{"formula": "LaSe", "sg": "Immm", "xc": "PET-OMAD-S (machine-learned potential)", "cell volume per atom [Å3/atom]": 27.3, "observed": "LaSe (Fm-3m): volume 27.65 Å³/atom (diffraction)"}
{"formula": "AsGa3In3PSb4", "sg": "Cm, no. 8", "xc": "DFT (PBE)", "cell volume per atom [Å3/atom]": 30.2}
{"formula": "Pb4S4SeSn2Te", "sg": "Amm2, no. 38", "xc": "DFT (PBE)", "cell volume per atom [Å3/atom]": 29.6}
{"formula": "AlBN2", "sg": "Pmc21", "xc": "r2SCAN meta-GGA", "cell volume per atom [Å3/atom]": 8.0}
{"formula": "A-type Lu2O3", "sg": "P-3m1", "xc": "DFT (PBEsol)", "cell volume per atom [Å3/atom]": 12.5, "observed": "Lu2O3 (I213): volume 13.94 Å³/atom (diffraction)"}
{"formula": "MoW", "sg": "Imma, no. 74", "xc": "EAM (force field)", "cell volume per atom [Å3/atom]": 15.9}
{"formula": "CN2Ta3", "sg": "R32, no. 155", "xc": "DFT-LDA", "cell volume per atom [Å3/atom]": 10.6}
{"formula": "CGeSiSn", "sg": "R3m, no. 160", "xc": "SevenNet-l3i5 (machine-learned potential)", "cell volume per atom [Å3/atom]": 18.5}